formula	space group	case	method	remark	calculated band gap [eV]	measured
Cu$_{3}$InFe$_{2}$S$_{6}$	C2, No. 5	-	LDA	not the ground state	0.0	-
W$_{2}$TaNbC$_{4}$	Pmmm, No. 47	-	HSE06	-	0.0	-
La2PtCuN	P4/mmm	-	HSE06	-	0.0	-
Cd$_{4}$BeSeTe$_{4}$	R3m, No. 160	-	HSE06	-	1.4	-
CsRbH$_{2}$Te$_{2}$	Pm, No. 6	-	DD-PBE0	-	4.4	-
KTlS	P3m1, No. 156	on the lattice of RbTlS	r²SCAN	-	1.8	-
Ti2Ni2Si	Immm	-	r2SCAN+rVV10	-	0.0	-
Sn$_{4}$Ge$_{7}$C	P3m1, No. 156	-	PBEsol	-	0.0	-
K$_{3}$RbBeAs$_{2}$	R3m, No. 160	on the lattice of K3RbBeP2	r2SCAN0	-	2.6	-
Rb$_{3}$ClBr$_{2}$	Immm, No. 71	-	vdW-DF2	-	3.9	-
tetragonal barium molybdate(VI)	-	+1.5% biaxial strain in the (001) plane, other dimensions held	TPSSh	-	5.1	unstrained BaMoO4 (scheelite, I41/a): optical gap = 4.5 eV (powder, ball-milled 5 h at 500 rpm, crystallite size 24 nm, UV-Vis absorption)
Pt$_{4}$SiGe	Imma, No. 74	-	HSE06	-	0.0	-
KLaO2	P63/mmc	-	HSE06	-	5.2	-
Mg2CdZn2O5	Imm2	-	HLE16	-	2.9	-
CuHg2ScSe4	I-4	on the lattice of CuHg2AlSe4	evGW@r2SCAN	-	1.4	-
CoNiZn$_{2}$	P4/mmm, No. 123	-	r2SCAN+SOC	-	0.0	-
Cu$_{3}$Ge (tricopper germanide)	Pm-3m, No. 221	-	HSE12s	-	0.0	-
In$_{2}$SnSe$_{5}$	P1, No. 1	-	r²SCAN	-	1.3	-
InGaS3	P21/m	on the lattice of InGaSe3	HSE06+D3(BJ)	-	1.8	unstrained InGaS3 (P61): band gap = 2.73 eV (imaging spectroscopic ellipsometry)
Be$_{2}$Sn$_{2}$P$_{3}$As	C2, No. 5	-2.4% biaxial strain in the (001) plane	DD-r2SCANH	-	1.4	-
La$_{2}$SeF$_{2}$Cl$_{2}$	R-3m, No. 166	-2.4% uniaxial strain along [1-100]	HSE06+D3(BJ)	-	3.6	-
CdO (cadmium monoxide)	Pm-3n, No. 223	-	HSE06	-	1.5	CdO (Fm-3m): optical gap = 2.1 eV (mostly optical gaps, may exceed electronic gap)
MgCd$_{2}$S$_{3}$	I-4m2, No. 119	+1.5% uniaxial strain along [001], other dimensions held	HSE06	-	2.7	-
ZrSi$_{2}$C$_{3}$	Imm2, No. 44	-3.6% biaxial strain in the (100) plane, other dimensions held	LDA	doubtful: the gap is so narrow that the bands may be crossed or inverted	0.1	-